Computed values

r²SCAN gives AlGa₂In₂P₅ (R3m, #160) ((0001)-plane biaxial strain: -2.4%) a lattice strain Δd/d0 of the (0001) planes of 1.240 %.

GGA-PBE gives KCs₄F₅ (C2/m, #12) (remark: doubtful) a hole effective mass (harmonic mean over directions) of 4.293 mₑ.

WC predicts that V₂MoNbS₈ (Pmmm, #47) has a theoretical Eg of 0.00 eV.

GGA-PBE gives InScY₂N₄ (Pmmm, #47) (shear strain of +4.5% between the [100] and [010] directions) a theoretical Eg of 0.54 eV.

GGA-PBE gives SnZnCSe (I2₁2₁2₁, #24) (uniaxial strain ∥ [010]: -0.75%) a cell volume per atom of 19.9 A^3/atom.

GGA-PBEsol predicts that LiVI₂F (C2/m, #12) (lattice fixed to that of VCuI₂F) has an average nearest-neighbor distance ⟨dNN⟩ of 2.468 Å and a Li-site bond length averaged over the 4 nearest neighbours of 2.796 Å.

SevenNet-l3i5 (machine-learned potential) predicts that Al₃MnN (P4/mmm, #123) (remark: doubtful: it relaxed to a cell whose proportions differ from the given one's by over 8%) has a bulk modulus B of 75 GPa.

GGA-PBEsol gives PbGaIn₁₀ (C2, #5) (remark: doubtful: it includes the strain energy of another functional's geometry) a ΔHf of 0.04 eV/atom.

PET-OMat-S (machine-learned potential) gives scheelite-type SiZrO₄ (pressure: 3 GPa) a cell volume per atom of 9.9 A^3/atom. Experiment gives SiZrO4 (I41/a) at ambient pressure a volume of 9.81 Å³/atom (diffraction).

GGA-PBEsol predicts that KCu4Se3 (P4/mmm) has a ΔHf of -0.36 eV/atom.

HSE06@PBE gives AlGaO₃ (R32, #155) a theoretical Eg of 5.85 eV. When AlGaO3 (alloy, R-3c) is measured, the band gap is 6.45 eV (film, XPS energy-loss onset).

GGA-PBEsol gives rhombohedral GeTe ((0001)-plane biaxial strain: +3%) an energy difference ΔE with respect to the unstrained lattice of 13.63 meV/atom and an average in-plane stress (tensile positive) of 2.735 GPa.

DFT-LDA gives Si₃N₄ (Fd3̄m, #227) (lattice fixed to that of Ge₃N₄) an average nearest-neighbor distance ⟨dNN⟩ of 1.919 Å and an average distance from the Si site to the atoms in its nearest-neighbour shell of 1.957 Å.

HSE gives ScIn₃N₄ (Pm, #6) (lattice fixed to that of In₃AlN₄) a theoretical Eg of 1.94 eV.

r2SCAN+rVV10 predicts that GeSiO₄ (P2₁2₁2, #18) (remark: doubtful) has a hole effective mass (harmonic mean over directions) of 1.042 mₑ.

GGA-PBE gives Co₂Mn (P3̄m1, #164) a cell volume per atom of 10.4 A^3/atom.

HSE predicts that a 2D slab of HfS₂ has a theoretical direct band gap of 2.985 eV.

PET-OMAD-S (machine-learned potential) gives NbMoN2 (P-3m1) a cell volume per atom of 10.2 A^3/atom.

SevenNet-0 (machine-learned potential) predicts that Co3Fe (C2/m) (-2.4% biaxial strain in the (001) plane) has an energy difference ΔE with respect to the unstrained lattice of 7.091 meV/atom and an average in-plane stress (tensile positive) of -4.353 GPa.

rev-vdW-DF2 predicts that hexagonal Ge2Sb2Te5 (P-3m1) (-0.5% uniaxial strain along [1-100]) has a mean lateral strain ε_lat of 0.158 %.

r2SCAN+D3(BJ) predicts that SnHfS₂Se₂ (P3m1, #156) (uniaxial strain ∥ [112̄0]: -2.25%) (remark: without LO-TO splitting) has an ω_max(Γ) of 339 cm^-1.

rev-vdW-DF2 gives NbFeS₄ (P6̄m2, #187) ((0001)-plane biaxial strain: +1.5%) a lattice strain Δd/d0 of the (0001) planes of -0.720 %.

PBE+D3(BJ) predicts that a sheet of Sb2OTe2 (+0.75% biaxial strain in its plane) has a theoretical Eg of 0.96 eV.

GGA-PBEsol gives a 2D slab of ZrTe₂ (-0.75% equibiaxial in-plane strain) (remark: without LO-TO splitting) an ω_max(Γ) of 220 cm^-1.